First-principles data

Calculations on ScBi$_2$FeO$_6$ (R3) with LDA+U (remark: not the ground state; doubtful) yield a CBM effective mass of 2.92 m_e.
Calculations on NaLiAsPN$_4$ (I-4) (-1.5% uniaxial strain parallel to [001]) with PBEsol yield an E$_{strained}$ − E$_{unstrained}$ of 0.646 meV per atom and a stress along the uniaxial loading direction (positive for tension) of -1.163 GPa.
Calculations on CoCuSn2 (P-6m2) with PBE yield a density of states within about 0.2 eV of the Fermi energy of 0.772 states/eV per atom.
Calculations on Al$_6$Sb$_5$As (Pm) (-3% uniaxial strain parallel to [100]) with PET-MAD-S 1.6 (machine-learned potential) yield a cell volume per atom of 28.0 Å^3/atom.
With r2SCAN, we obtain for Mn3AgN (P-4m2) (-1.5% biaxial strain in the (001) plane) a density of states within about 0.4 eV of the Fermi energy of 0.487 states/eV per atom and a maximum local spin moment of 3.606 Bohr magnetons. As measured, unstrained Mn3AgN (Pm-3m) has an ordered moment of 3.1 μB (powder, for Mn, 4.2 K, neutron diffraction).
With LDA, we obtain for a freestanding sheet of WSeTe a calculated smallest valence-to-conduction band gap at the same k-point of 1.177 eV.
Calculations on NiMn (R-3m) with MACE-MPA-0 (machine-learned potential) yield a cell volume per atom of 11.4 Å^3/atom. As measured, NiMn (P4/mmm) has a volume of 11.89 Å³/atom (diffraction).
Calculations on wurtzite InSb (+0.8% equibiaxial strain in (0001)) with PBEsol0 yield a calculated smallest valence-to-conduction band gap at the same k-point of 0.617 eV. Experimentally, unstrained InSb (zincblende, F-43m) has a band gap of 0.18 eV (298 K).
With PBEsol, we obtain for GaAlSe$_3$ (Cm) a crystallographic density D$_x$ of 5.025 g/cc, an average distance from each atom to its closest neighbor of 2.442 angstrom, a lattice parameter a of 16.09 angstrom, a b of 3.810 angstrom, a lattice constant c of 7.390 angstrom and a cell angle beta (conventional cell) of 103.2 deg.
Calculations on Hf$_5$C$_3$Sn$_2$ (C2/m) (pressure: 3 GPa) with r2SCAN yield a density of states within about 0.2 eV of the Fermi energy of 0.236 states/eV per atom.
Calculations on ordered ZnS$_{0.6}$Se$_{0.4}$ (R3m) with PBEsol+D3(BJ) yield a cell volume per atom of 19.8 Å^3/atom.
With SevenNet-0+D3(BJ) (machine-learned potential), we obtain for WSSe (P-6m2) (-1% equibiaxial strain in (0001)) a cell volume per atom of 18.5 Å^3/atom.
Calculations on TiZr$_2$WSi$_4$ (Pmm2) with PBEsol yield a cell volume per atom of 16.2 Å^3/atom.
With revTPSS, we obtain for Al$_7$As$_4$Sb$_3$ (R3m) (+1% equibiaxial strain in (0001)) a CBM effective mass of 0.10 m_e.
With MACE-MPA-0 (machine-learned potential), we obtain for Al2InGa3As6 (P31m) (+0.8% biaxial strain in the (0001) plane) a softest optical mode frequency at q = 0 (negative if unstable) of 58.24 cm-1.
Calculations on Au$_5$Pd$_3$Sn$_8$ (P-3m1) (-0.75% equibiaxial strain in (0001)) with r2SCAN yield a cell volume per atom of 21.6 Å^3/atom.
Calculations on TaW (I41/amd) with PBE yield a crystallographic density D$_x$ of 17.76 g/cc, an average distance from each atom to its closest neighbor of 2.808 angstrom, a lattice parameter a of 6.483 angstrom and a lattice constant c of 6.490 angstrom.
With PBEsol, we obtain for LiZnF$_3$ (Cmcm) (remark: doubtful: it includes the strain energy of another functional's geometry) a heat of formation of -2.48 eV atom⁻¹.
Calculations on ZrMoWTiO$_8$ (Pm) with PET-OMat-S (machine-learned potential) (remark: doubtful: it relaxed to a cell whose proportions differ from the given one's by over 8%) yield a cell volume per atom of 12.3 Å^3/atom.
With PBEsol, we obtain for rock salt BaTe (Fm-3m) (-3% uniaxial strain parallel to [111]) a total (electronic + ionic) dielectric constant of 12.7.
With PET-OMat-S (machine-learned potential), we obtain for HfO$_2$ (Fm-3m) (at the lattice parameters of CeO$_2$) a B$_0$ of 90 GPa. In the lab, unstrained HfO2 (PbCl2 type, Pnma) shows a bulk modulus of 340 GPa.
With PET-MAD-S 1.6 (machine-learned potential), we obtain for BaY$_2$Zr (P-6m2) a heat of formation of 0.22 eV atom⁻¹.
With PBEsol, we obtain for ordered Ga$_{0.2}$Al$_{0.8}$As (R3m) (-1.2% uniaxial strain parallel to [0001]) a lattice parameter a of 4.026 angstrom, a lattice constant c of 48.56 angstrom, a crystallographic density D$_x$ of 4.036 g/cc, an average distance from each atom to its closest neighbor of 2.444 angstrom, a minimum first-shell distance around As of 2.440 angstrom and a maximum first-shell bond length around arsenic of 2.457 angstrom.
With PET-OMat-S (machine-learned potential), we obtain for LiAgSnSb2 (P-4m2) a B$_0$ of 38 GPa.